1. shandite-type Ni3Pb2Se2 in R-3m, -1.5% biaxial strain in the (10-10) plane: GGA-PBEsol volume 18 Å³ per atom; vs expt.: unstrained Ni3Pb2Se2 (R-3m): volume 18.59 Å³/atom (diffraction)
2. MoSSe, sheet, -1.5% uniaxial strain in its plane, at right angles to a shortest lattice vector: HSE06@PBE (remark: doubtful) EA 3.9 eV
3. HfZr2TiO8 in C222: HSE06 theoretical E_gap 4.5 eV
4. tetragonal AgCu2AuSn2 in I4mm: GGA-PBEsol density of electronic states g(E) within roughly 0.2 eV on either side of the Fermi level 0.315 states/eV per atom